Simulation summary

When CuCaP2O7 (P21/c) is calculated with BLYP (remark: in its own antiferromagnetic order), the magnetic moment is 0.00 Bohr magnetons per atom.

When nickel chromite (Fd-3m) is calculated with rev-vdW-DF2, the computed energy band gap is 0.00 eV. Measurements on it find an optical gap of 1.8 eV (spinel, ceramic, 298 K, UV-Vis absorption).

We ran DFT-r2SCAN on Ca2MgSi2O7 (P-421m) (remark: of the electrons alone, at long wavelengths) and found that its RI is 1.66 and its optical birefringence is 0.00828. As measured, Ca2MgSi2O7 (P-421m) has a refractive index of 1.63 (akermanite, at 589 nm, single value for birefringent crystal) and a size of the birefringence of 0.008 (åkermanite, at 589 nm, approximate value).

We ran DFT (LDA) on scheelite-type sodium periodate (I41/a) and found that its computed direct gap E_g^dir is 1.79 eV.

When B2 cobalt aluminide is calculated with DFT-r2SCAN, the G_iso is 139 GPa, the Young's modulus (isotropic average) is 330 GPa, the ν_iso is 0.191, the single-crystal elastic constant C11 is 326 GPa, the single-crystal elastic constant C33 is 326 GPa and the single-crystal elastic constant C44 is 161 GPa. As measured, it has a Young's modulus of 294 GPa (B2).

We ran DFT-r2SCAN on antimony telluroiodide (C2/m) and found that its mean atomic volume is 37.8 A^3/atom. When it is measured, the volume is 34.63 Å³/atom (diffraction).

When potassium hydride (Fm-3m) is calculated with DFT-r2SCAN, the E_form is -0.29 eV per atom. In the lab, it shows a formation enthalpy of -57.7 kJ/mol (powder, tabulated standard enthalpy of formation).

When Ca2AlNbO6 (P21/c) is calculated with RPBE, the static dielectric constant ε_0 is 30.9. Experimentally, it has a static permittivity of 30 (dielectric resonator).

We ran r2SCANh on In4P6S18 (P21/c) and found that its mean atomic volume is 23.6 A^3/atom. In the lab, In4P6S18 (P21/c) shows a volume of 22.39 Å³/atom (diffraction).

We ran RPBE on B33 NiZr and found that its sound velocity, longitudinal is 4.95 km/s, its v_T is 2.21 km/s and its Debye temperature θ_D is 282 K. Measurements on NiZr (Cmcm) find a Debye temperature of 270 K (CrB type).

When B2 ZnTm is calculated with MS2, the single-crystal elastic constant C33 is 102 GPa, the single-crystal elastic constant C44 is 51.5 GPa and the single-crystal elastic constant C66 is 51.5 GPa. In experiments on it, the C44 is 52.2 GPa (300 K).

We ran DFT-r2SCAN on Na2Te (Fm-3m) and found that its atomization energy per atom is 2.61 eV per atom. In experiments on Na2Te (Fm-3m), the cohesive energy is 2.52 eV per atom (heats of formation).

When NaBrO3 (P213) is calculated with HSEsol, the a is 6.631 Å. Experiment gives NaBrO3 (P213) a = 6.69 Å (NaClO3 type).

When chalcopyrite cadmium germanium phosphide is calculated with DFT-r2SCAN, the static dielectric constant ε_0 is 13.1. When CdGeP2 (I-42d) is measured, the static permittivity is 12.02 (chalcopyrite).

We ran DFT-PBE on Hg3Tl2Se4 (C2/c) and found that its E_form is -0.27 eV per atom.

When nickel orthosilicate spinel is calculated with r2SCAN0, the mean atomic volume is 9.2 A^3/atom. When it is measured, the volume is 9.30 Å³/atom (296 K, diffraction).

We ran r2SCAN+D4 on aluminum antimonide (F-43m) and found that its TO phonon frequency at Γ is 318 cm⁻¹. Measurements on it find a zone-centre TO phonon of 39.5 meV, or 319 cm⁻¹ (single crystal, 300 K, p-type, infrared reflectivity).

When EuSe2 (I4/mcm) is calculated with DFT-PBEsol, the m_spin(Eu) is 6.65 μB.

We ran HSE06+D3 on cubic magnesium germanide and found that its high-frequency dielectric constant is 12.8. Measurements on it find an electronic permittivity of 13.9.

When D022 tantalum trialuminide is calculated with SCAN, the a is 3.823 Å and the c lattice constant is 8.470 Å. Experimentally, it has a = 3.851, c = 8.558 Å (D0_22).

When perovskite rubidium manganese fluoride (Pm-3m) (on the r2SCAN+U structure) is calculated with DFT-PBEsol (remark: on the structure from r²SCAN+U), the high-frequency dielectric constant is 2.76. Experimentally, it has an electronic permittivity of 2.09 (single crystal, infrared reflectivity at room temperature).

When tetragonal BaTiO3 (P4mm) is calculated with MS2, the computed direct gap E_g^dir is 2.57 eV. Experiment gives it a smallest direct gap of 3.05 eV (298 K, optical absorption).

When caesium sulfate (Pnma) is calculated with DFT (LDA) (remark: without LO-TO splitting), the highest Γ-point phonon frequency is 1136 cm⁻¹.

When Au3Ba4Ge20 (Pm-3n) is calculated with optB88-vdW, the mean atomic volume is 24.1 A^3/atom. In experiments on Au3Ba4Ge20 (Pm-3n), the volume is 23.32 Å³/atom (diffraction).